First-principles data

At the PET-OMat-S (machine-learned potential) level, the Pd_Rh defect in monoclinic intermetallic La3Ir7Rh2 (C2/m) (substituted fraction x = 1/6) shows a substitution energy of -0.16 eV.
At the r²SCAN level, the (010) surface of Ti6O (Cmmm) (4.1 Å film) shows a surface energy of 2.62 J/m².
At the PET-OMat-S+D3(BJ) (machine-learned potential) level, a sheet of Sn3GeS4Se4 (Pm) (1 layer) shows a formation energy of -0.31 eV per atom.
Experimentally, MgZn2O3 (alloy, P63mc) has a band gap of 3.99 eV (film, optical transmission). At the HSE12s level, a (10-10) slab of trigonal MgZn2O3 (magnesium zinc oxide) (P-3m1) (7.8 Å thick) shows a calculated smallest direct gap of 2.760 eV.
At the r²SCAN+rVV10 level, the (001) surface of Mg2PdAu8 (C2/m) (18.6 Å film) (remark: doubtful: it includes the strain energy of another functional's geometry) shows a surface energy of 1.46 J/m².
At the HSE06 level, monoclinic BaH4O2I2 (C2/c) shows a lattice constant a of 11.20 Å, a lattice constant b of 7.648 Å and a lattice constant c of 8.702 Å.
At the PBEsol level, the neutral Va_Ge defect in tetragonal Sc2V2Ge2N (I4/mmm) (cell size N_atoms = 35) shows a density of states within about 0.4 eV of the Fermi level of 0.673 states/eV per atom.
At the PBEsol level, the neutral O_i defect in cubic Ra2CaPtO6 (radium calcium platinum oxide) (Fm-3m) (cell size N_atoms = 40) shows a density of states within about 0.4 eV of the Fermi level of 0.606 states/eV per atom.
According to r²SCAN+D3(BJ), a (100) slab of monoclinic Sc6AlN7 (scandium aluminum nitride) (C2/m) (9.8 Å thick) has a surface energy of 2.34 J/m².
According to r²SCAN, the Cu_Zn defect in orthorhombic Zn2AlNO2 (Cmc21) (substituted fraction x = 1/12) has a net spin moment of the cell of 1 μB and a largest spin moment on one atom of 0.583 μB.
At the BLYP level, the Ge_Zn defect in pyrite-type zinc dioxide (substituted fraction x = 1/8) (remark: doubtful: it includes the strain energy of another functional's geometry) shows a substitution energy of 1.69 eV.
At the r²SCAN level, hexagonal intermetallic Zr3RhGa5 (P-62m) shows a density of states within about 0.2 eV of the Fermi level of 0.354 states/eV per atom.
At the r²SCAN level, the (10-10) surface of Fe6Ge2P (P-62m) (5.5 Å film) shows a work function of 4.62 eV.
At the PET-OMat-S (machine-learned potential) level, the Sn_As defect in rhombohedral RbK2Cu3As2 (rubidium potassium copper arsenide) (R-3m) (substituted fraction x = 1/8) shows a substitution energy of 1.65 eV.
At the r²SCAN level, the (010) surface of Sr2Ni2Sn2N (C2/m) (8.3 Å film) shows a surface energy of 1.06 J/m².
Experimentally, bulk SrNbNO2 (perovskite, I4/mcm) has a band gap of 1.8 eV (powder, UV-vis diffuse reflectance spectroscopy). According to HSE06, the (100) surface of SrNbNO2 (I4cm) (8.3 Å film) has a calculated smallest direct gap of 3.206 eV.
At the HSE06 level, tetragonal La2Au4Al3Si (lanthanum gold aluminum silicide) (P-4m2) shows a density of states within about 0.4 eV of the Fermi level of 0.401 states/eV per atom.
When Ni3Ga (Pm-3m) is measured, the saturation moment per atom is 0.122 μB (doped with 1 at.% Fe; printed per Fe atom, magnetization). According to SCAN, L12 Ni3Ga has a magnetic moment of 0.25 μB per atom.
At the r²SCAN level, Fe6InGe (P4/mmm) shows a density of states within about 0.4 eV of the Fermi level of 0.532 states/eV per atom, a spin polarisation near the Fermi level of -23.80 % and a largest spin moment on one atom of 2.728 μB.
According to r²SCAN, tetragonal intermetallic BaZrIr(100) (P4/nmm) (14.0 Å thick) has a density of states within about 0.2 eV of the Fermi level of 1.027 states/eV per atom.
At the TASK level, the Pt_Ag defect (4-fold site) in monoclinic Ag2SiS3 (P21/c) (substituted fraction x = 1/8) shows a calculated widest gap near the Fermi level of 1.685 eV and a calculated gap between filled and empty levels of 0.283 eV.
According to PBEsol, hexagonal intermetallic Hf3Pt2NiAl3(10-10) (P-62m) (12.2 Å thick) has a surface energy of 2.28 J/m².
According to PBEsol, tetragonal intermetallic Ta4WCr (P4/mmm) has a bulk modulus of 229 GPa.
According to PBEsol, NaCl-type plutonium telluride(110) (6.5 Å thick) has a surface energy of 0.96 J/m².
According to r²SCAN, a (100) slab of tetragonal RbKCaH4 (rubidium potassium calcium hydride) (I4mm) (8.8 Å thick) has an electron affinity of 0.53 eV.
In experiments on Co (P63/mmc), the ordered moment is 1.71 μB (powder, for Co). According to r²SCAN+rVV10, hcp Co (P63/mmc) has a density of states within about 0.4 eV of the Fermi level of 0.833 states/eV per atom, a spin polarisation near the Fermi level of -67.10 % and a largest spin moment on one atom of 1.799 μB.
At the r²SCAN level, the neutral Sc_i defect in rhombohedral Sc8C3Se3O (R-3m) (30-atom host supercell, chemical potentials taken from the elemental phases) shows a formation energy of 2.88 eV.
At the r²SCAN+D4 level, a neutral Te vacancy in CdInGaSe2Te2 (C2) (35-atom cell, from the pure elements) shows a formation energy of 2.23 eV.
According to HSE06, the (001) surface of aragonite CaCO3 (Pnma) (11.9 Å film) has an ionization energy of 6.20 eV.
According to PBEsol, a (110) slab of orthorhombic HfTaW2Si2 (hafnium tantalum tungsten silicide) (Fmm2) (8.7 Å thick) has a surface energy of 2.56 J/m².
According to PBEsol, the Bi_Te defect in tetragonal Ag2ZnGeTe4 (I-4) (substituted fraction x = 1/16) has a substitution energy of 1.12 eV.
According to r²SCAN, orthorhombic NaLi2Lu3Rh3Sb3 (Imm2) has a transverse speed of sound in a polycrystal of 2.361 km/s and an elastic Debye temperature of 299.4 K.